At the PET-OMAD-S (machine-learned potential) level, GaAl₅As₅P (Pm, #6) shows a ΔHf of -0.43 eV per atom.
At the PET-OMat-S (machine-learned potential) level, ScInGaAl₂N₅ (Cm, #8) shows a ΔHf of -0.95 eV per atom.
According to MACE-MPA-0+D3(BJ) (machine-learned potential), HfZr₂TiO₈ (I4̄, #82) has a ΔHf of -3.53 eV per atom.
At the r2SCAN+rVV10 level, Mo2SSe3 (C2/m) (remark: doubtful: it includes the strain energy of another functional's geometry) shows a ΔHf of -0.82 eV per atom.
According to PBE+D3(BJ), In₃Ga₂As₅ (Cm, #8) (remark: doubtful: it includes the strain energy of another functional's geometry) has a ΔHf of -0.22 eV per atom.
According to DFT-r2SCAN, C49-titanium disilicide has a ΔHf of -0.55 eV per atom. When TiSi2 (Fddd) is measured, the formation enthalpy is -160 kJ/mol (mass spectrometry).
According to r2SCAN+D3(BJ), alpha-quartz GeO2 (P3121) (remark: doubtful: it includes the strain energy of another functional's geometry) has a ΔHf of -1.77 eV per atom. Experimentally, it has a formation enthalpy of -131.7 kcal/mol, or -1.904 eV/atom (quartz type).
According to PBE+D3(BJ), a two-dimensional structure of Hf₂SnS₃Se₃ (Cm, #8) (1-layer slab) has a ΔHf of -1.02 eV per atom.
According to MACE-MPA-0 (machine-learned potential), Cu₅As₂O₁₀ (P1̄, #2) has a ΔHf of -0.94 eV per atom.
According to DFT-PBEsol, YSc₇N₈ (R3̄m, #166) (remark: doubtful: it includes the strain energy of another functional's geometry) has a ΔHf of -2.05 eV per atom.
According to PBE+D3(BJ), a two-dimensional structure of NbSTe (R3m, #160) (1-layer slab) has a ΔHf of -0.65 eV per atom.
According to DFT-r2SCAN, ZrTiSn₂ (Pmn2₁, #31) (remark: doubtful: it includes the strain energy of another functional's geometry) has a ΔHf of -0.34 eV per atom.
At the PET-OMAD-S (machine-learned potential) level, tantalum hemicarbide (Ta₂C) (R3̄m, #166) shows a ΔHf of -0.56 eV per atom. In experiments on Ta2C (P-3m1), the formation enthalpy is -51 kcal/mol (298 K).
At the WC level, a two-dimensional structure of As₂Se₂S (remark: doubtful: it includes the strain energy of another functional's geometry) shows a ΔHf of -0.05 eV per atom.
At the MACE-MPA-0 (machine-learned potential) level, SnGeO₄ (P2₁/c, #14) shows a ΔHf of -1.65 eV per atom.
According to DFT-PBEsol, NaLiCu₂Se₂ (P4mm, #99) has a ΔHf of -0.62 eV per atom.
According to SevenNet-l3i5 (machine-learned potential), LaLuAl₂O₆ (I4̄2m, #121) has a ΔHf of -3.28 eV per atom.
According to MACE-MPA-0 (machine-learned potential), L12 TaCo₃ (Pm3̄m, #221) has a ΔHf of -0.24 eV per atom.
According to optB88-vdW, rock-salt yttrium antimonide (Fm3̄m, #225) has a ΔHf of -1.26 eV per atom. Measurements on YSb (Fm-3m) find a formation enthalpy of -50 kcal/mol (NaCl type).
At the rev-vdW-DF2 level, Ge₄CSi₃ (P3m1, #156) shows a ΔHf of 0.37 eV per atom.
At the LAK level, Y₂Sc₂AlN₅ (Cm, #8) (remark: doubtful: it includes the strain energy of another functional's geometry) shows a ΔHf of -1.67 eV per atom.
At the rSCAN level, a sheet of GeTiO3 (R-3) (1 layer) (remark: doubtful: it includes the strain energy of another functional's geometry) shows a ΔHf of -2.50 eV per atom.
At the DFT-PBEsol level, In₄Al₃GaP₄As₄ (P1, #1) shows a ΔHf of -0.32 eV per atom.
At the DFT-PBEsol level, sulvanite-type copper tantalum selenide shows a ΔHf of -0.48 eV per atom.
According to MACE-MPA-0 (machine-learned potential), CdMg₃O₄ (Amm2, #38) has a ΔHf of -2.31 eV per atom.
According to PET-OMAD-S (machine-learned potential), Pd₄SiGe₃ (I4mm, #107) has a ΔHf of -0.49 eV per atom.
At the DFT (LDA) level, half-Heusler MgPtSb (remark: doubtful: it includes the strain energy of another functional's geometry) shows a ΔHf of -0.69 eV per atom.
According to MACE-MPA-0 (machine-learned potential), Cd₂SeSO₈ (Amm2, #38) has a ΔHf of -1.29 eV per atom.
At the DFT-PBE level, Sn2SiGe3 (P3m1) (remark: doubtful: it includes the strain energy of another functional's geometry) shows a ΔHf of 0.09 eV per atom.
According to PET-OMat-S (machine-learned potential), InGaAsSb (R3m, #160) has a ΔHf of -0.12 eV per atom.
At the DFT-PBEsol level, Al2Ga2PAs2Sb (Cm) shows a ΔHf of -0.29 eV per atom.
According to PBE+D3(BJ), a sheet of InGaSSe (P3m1) (1 layer) has a ΔHf of -0.48 eV per atom.